At the DFT-PBEsol level, zirconium(IV) molybdate [Pmn21, No. 31] shows a lowest zone-center optical phonon frequency (negative if imaginary) of 28.17 cm⁻¹, an average high-frequency dielectric constant of 3.753 and a static refractive index n(0) averaged over directions of 1.937. At the BLYP level, Cu4TiTe4 [I-42m, No. 121] shows a theoretical minimum direct band gap of 1.168 eV. At the DD-r2SCANH level, BeInAlSe4 [I-4, No. 82] shows a theoretical band-gap energy of 2.99 eV. According to hybrid DFT (HSE06), CsRb2Ir3Te6 [Cm, No. 8] has a theoretical minimum direct band gap of 1.719 eV. At the hybrid DFT (HSE06) level, Mg2ScCu3 [P4/mmm, No. 123] shows a lowest zone-center optical phonon frequency (negative if imaginary) of 93.46 cm⁻¹. According to N12, red copper oxide [Pn-3m, No. 224] (+0.75% uniaxial deformation along [111]) has a strain energy of 0.027 meV atom⁻¹ and a longitudinal stress in uniaxial tension (+) or compression (−) of 0.092 GPa. According to HSE06+D3(BJ), niobium(IV) sulfide [R-3m, No. 166] (biaxial ε_∥ = -1.5%, (0001) plane) has a theoretical band-gap energy of 0.00 eV. Measurements on unstrained NbS2 (phase not stated) find a band gap of 0 eV (a metal, no gap). According to hybrid DFT (HSE06), ZnHfN2 [I41/amd, No. 141] has a theoretical minimum direct band gap of 2.888 eV. According to hybrid DFT (HSE06), Pb2AlTaO6 [Fm-3m, No. 225] (at 6 GPa) has a theoretical minimum direct band gap of 3.751 eV. According to rigid-ion Morse (force field), thortveitite-type scandium digermanate (biaxial ε_∥ = -1.5%, (100) plane) has a strain energy of 4.671 meV atom⁻¹ and a mean biaxial stress (tension positive) of -4.006 GPa. According to DFT (r2SCAN), Sr4SnS5 [R-3m, No. 166] has a formation enthalpy of -2.05 eV/atom. According to PET-OMat-S (machine-learned potential), Rb3K3TeS2Se3 [R3] has a formation enthalpy of -0.91 eV/atom. According to DFT-PBEsol, NaYSSe [R3m] has an average electron effective mass of 0.51 m_0. According to DFT-PBEsol, GaIn2AlN4 [I-4, No. 82] has a stiffness matrix element C33 of 212.5 GPa, a stiffness matrix element C44 of 117.5 GPa, a ν_VRH of 0.292, a Vickers hardness predicted by an empirical model of 11.90 GPa, a longitudinal acoustic velocity (polycrystalline average) of 6.626 km s⁻¹ and a v_t (polycrystal) of 3.591 km s⁻¹. According to DFT (r2SCAN), ScIrGa2 [Cmcm] (+1.5% uniaxial strain along [010]) has a theoretical band-gap energy of 0.00 eV. According to vdW-DF-cx, NbW [Cmmm, No. 65] (at 10 GPa) has a cell volume per atom of 15.9 A^3/atom. At the r2SCAN+rVV10 level, BaPbF4 [P4/mmm] shows a formation enthalpy of -3.40 eV/atom. At the r2SCAN+rVV10 level, Ti2MoAlC2 [P3m1] shows a density of electronic states g(E) within roughly 0.4 eV on either side of the Fermi level of 0.360 states/eV per atom. At the hybrid DFT (HSE06) level, TaWGeSi3 [P4mm, No. 99] (biaxial ε_∥ = -1.6%, (100) plane) shows a cell volume per atom of 14.0 A^3/atom. At the N12 level, ZrNi2Hg3 [P6/mmm, No. 191] (remark: without LO-TO splitting) shows a maximum zone-center phonon frequency (no LO-TO splitting) of 260 cm⁻¹. According to DFT (r2SCAN), ZrTiN2 [R-3m, No. 166] has a density ρ of 6.431 g/cm^3, an average nearest-neighbour interatomic distance of 2.186 Å, a lattice constant a of 3.130 Å, a c of 15.26 Å and a mean N-site bond distance (CN = 6) of 2.211 Å. According to DFT (r2SCAN), Hf4NiGa [I422, No. 97] has an electrical resistivity at 300 K of 97.4 micro-ohm cm. At the DFT-PBEsol level, SrCuIn3 [I4mm, No. 107] (keeping the LaCuIn3 lattice) shows a theoretical band-gap energy of 0.00 eV. According to DFT-PBEsol, Mg4ZnCd3Ga4 [P-43m] has a B_0 of 48 GPa. At the DFT-PBEsol level, CaCuSi2 [P63/mmc, No. 194] shows an arithmetic mean of the Voigt and Reuss shear moduli of 32.30 GPa, an E_Hill of 84.80 GPa, a stiffness matrix element C11 of 139.4 GPa, a stiffness matrix element C12 of 92.32 GPa, a stiffness matrix element C13 of 39.28 GPa and a stiffness matrix element C33 of 95.04 GPa. According to PET-OMAD-S (machine-learned potential), aluminium monoxycarbide [P-4m2, No. 115] has a stiffness matrix element C44 of 112.1 GPa, a ν_VRH of 0.299, a longitudinal acoustic velocity (polycrystalline average) of 8.536 km s⁻¹, a v_t (polycrystal) of 4.570 km s⁻¹ and a Debye temperature from elastic constants of 682.2 K. At the TPSS level, rock salt zirconium(III) nitride (+1.5% uniaxial deformation along [111]) shows a density of electronic states g(E) within roughly 0.2 eV on either side of the Fermi level of 0.333 states/eV per atom and an average v_F of 10.01 10⁵ m/s. At the N12 level, SrCaSc2As2O2 [Pm, No. 6] shows a formation enthalpy of -1.98 eV/atom. According to MACE-MPA-0 (machine-learned potential), sodium zinc antimonide [F-43m, No. 216] has a cell volume per atom of 25.5 A^3/atom. As measured, NaZnSb (P4/nmm) has a volume of 24.61 Å³/atom (diffraction). At the vdW-DF-cx level, MgCu2O3 [Pmmn] shows a theoretical band-gap energy of 0.00 eV. As measured, MgCu2O3 (Pmmn) has a band gap of 1.0 eV. According to DFT-PBEsol, SnSi4C5 [Imm2] has a formation enthalpy of -0.02 eV/atom. At the SevenNet-l3i5 (machine-learned potential) level, Mg2Pt3Si [R-3m, No. 166] shows a lowest zone-center optical phonon frequency (negative if imaginary) of -36.91 cm⁻¹.